Computed values

Crystal & Space group & Case & Method & Remark & Theoretical band gap [eV] & observed \\
\hline
M'-fergusonite erbium tantalate & - & - & HSE06 & 4f levels left out & 5.71 & - \\
tetragonal AlGaCu2Te4 & I-4 & - & HSE06 & - & 1.58 & AlGaCu2Te4 (alloy, I-42d): band gap 1.45 eV (nanostructure) \\
trigonal Bi2SrO6 & P-31m & - & DD-r2SCANH with spin-orbit coupling & - & 3.79 & optical gap 1.93 eV (diffuse reflectance) \\
Pt2S3 & R-3m & - & r2SCAN+rVV10 & - & 0.00 & - \\
cubic zirconium tungstate & P213 & - & DD-r2SCANH with spin-orbit coupling & - & 6.65 & band gap 4.0 eV (powder) \\
orthorhombic barium diphosphate & Pnma & - & r2SCAN+rVV10 & - & 5.78 & - \\
TeO3 & R-3c & no spin & HSE06 & - & 3.01 & TeO3 (VF3-type rhombohedral (phase I, beta-TeO3), R-3c): band gap 3.25 eV (powder) \\
tetragonal strontium tungstate & P4/nbm & - & HSE06 & - & 5.36 & - \\